Simulation summary

compound & theory & volume [Å³/atom] & measured \\
\hline
trigonal Te & SCAN+rVV10 & 32.7 & volume 33.77 Å³/atom (diffraction) \\